Simulation summary

orthorhombic C4 N6 (Cmce), external pressure of 4 GPa by HSE06+D3(BJ) -> volume per atom 11.4 Å^3/atom; vs measured: C4 N6 (Cmce) at ambient pressure: volume = 14.21 Å³/atom (150 K, diffraction)
tetragonal CaMgYZn intermetallic (P4mm) by LDA -> volume per atom 24.4 Å^3/atom
delta-HfN, uniaxially strained by -1.2% along [111] by PBEsol -> volume per atom 11.3 Å^3/atom; vs measured: unstrained HfN (Fm-3m): volume = 11.53 Å³/atom (diffraction)
tetragonal Ba3 Br4 I4 Sr1 (I4mm) by PET-OMat-S (machine-learned potential) -> volume per atom 39.1 Å^3/atom
monoclinic indium oxide In2O3 (C2/m), uniaxially strained by +3% along [100] by r2SCAN -> volume per atom 12.4 Å^3/atom; vs measured: unstrained In2O3 (R-3c): volume = 12.61 Å³/atom (diffraction)
CdPbSSe (P3m1) by LDA -> volume per atom 29.6 Å^3/atom
rhombohedral O1 Si1 Ti2 (R3m) by HSE12 -> volume per atom 12.0 Å^3/atom
Ge4SnSSe4 (R3m) by PBEsol -> volume per atom 22.3 Å^3/atom
triclinic Br1 I1 Nb1 Se2 (P-1) by r2SCAN+D3(BJ) -> volume per atom 28.0 Å^3/atom
orthorhombic LaAgAu3 intermetallic (Imm2) by mBEEF -> volume per atom 21.4 Å^3/atom
tetragonal magnesium ruthenium nickel carbide MgRuNi2C (P4/mmm) by PET-OMat-S (machine-learned potential) -> volume per atom 11.8 Å^3/atom
orthorhombic Ta2Al3 intermetallic (Fdd2) by PET-OMAD-S (machine-learned potential) -> volume per atom 15.9 Å^3/atom